We ran GFN1-xTB (tight binding) on hafnium zirconium titanium sulfide (HfZrTi$_{2}$S$_{8}$) (Cmm2) (-1% biaxial strain parallel to (001)) and found that its atomic volume is 20 Å3/atom.
We ran PET-OMat-S (machine-learned potential) on gallium aluminum arsenide (Ga$_{2}$AlAs$_{3}$) (Imm2) and found that its atomic volume is 24 Å3/atom.
We ran PET-MAD-S 1.6 (machine-learned potential) on Br1 C1 Na1 Sr2 (P4mm) (under uniaxial strain of +1.5% in the [100] direction) and found that its atomic volume is 30 Å3/atom.
When face-centered cubic Ag is calculated with AM05, the atomic volume is 17 Å3/atom. Measurements on it find a volume of 17.06 Å³/atom (diffraction).
When magnesium titanium oxide (MgTiO$_{3}$) (C2/m) (+2% biaxial strain parallel to (001)) is calculated with PBE, the atomic volume is 12 Å3/atom. When unstrained MgTiO3 (R-3) is measured, the volume is 10.26 Å³/atom (diffraction).
When strontium zirconium tin oxide (Sr$_{2}$ZrSnO$_{6}$) (P4/mmm) is calculated with PBE, the atomic volume is 14 Å3/atom.
When Se1 Te1 Zn2 (P3m1) (at 6 GPa) is calculated with MACE-MPA-0 (machine-learned potential), the atomic volume is 24 Å3/atom.
When niobium tungsten vanadium silicide (NbWVSi$_{6}$) (Fmm2) is calculated with MACE-MPA-0 (machine-learned potential), the atomic volume is 14 Å3/atom.
When double perovskite Ba$_{2}$CaMoO$_{6}$ is calculated with LDA, the atomic volume is 14 Å3/atom. Measurements on it find a volume of 14.71 Å³/atom (diffraction).
We ran PBE on cesium palladium carbide (Cs$_{2}$PdC$_{2}$) (P$\bar{3}$m1) and found that its atomic volume is 30 Å3/atom. Experiment gives it a volume of 29.02 Å³/atom (diffraction).
We ran PBEsol on Ge2 Si1 Sn1 (I$\bar{4}$2d) (-1.5% biaxial strain parallel to (001)) and found that its atomic volume is 24 Å3/atom.
We ran LDA on As1 Bi1 Hg1 Sn1 (R3m) and found that its atomic volume is 32 Å3/atom.